- Sr2Au (P-3m1): r²SCAN a-axis length 4.547 Å, c lattice constant 7.093 Å, theoretical density 4.867 g/cc, mean nearest-neighbor separation 3.120 Å, average nearest-neighbor distance around Sr (CN = 3) 3.120 Å
- CdHg2ZnTe4 (Cm): LDA (remark: doubtful: it includes the strain energy of another functional's geometry) formation energy -0.24 eV atom⁻¹
- Hg₄SSeTe₂ (R3m, rhombohedral): PBEsol volume per atom 30.9 Å3/atom
- Zr2PdAu3 (P4mm): PBEsol elastic stiffness c33 318.8 GPa, elastic stiffness c44 69.53 GPa, polycrystalline Poisson's ratio ν (Hill average) 0.351
- GaAlAsBi (Pmc21): TASK calculated bandgap 0.26 eV
- BaSrZnMoO6 (F-43m): r²SCAN volume per atom 12.9 Å3/atom
- AgSe (C2/m): rVV10 density of states within about 0.4 eV of the Fermi energy 0.436 states/eV per atom, maximum zone-centre phonon frequency ω_max of the modelled cell 191.7 cm^-1
- ZrRh2 (P63/mmc): N12 volume per atom 15.9 Å3/atom
- Zr₃PtS₄Se₄ (P3m1, trigonal): r²SCAN+D3(BJ) average electron effective mass 0.55 m₀
- Ag2InF5 (Immm): CAM-B3LYP calculated bandgap 5.99 eV
- YAu2AgGa2 (P-3m1): TM (remark: doubtful: it includes the strain energy of another functional's geometry) formation energy -0.50 eV atom⁻¹
- BaCu₂S₂ (P-3m1, trigonal): rev-vdW-DF2 volume per atom 20.2 Å3/atom [observed: BaCu2S2 (Pnma): volume = 19.67 Å³/atom (diffraction)]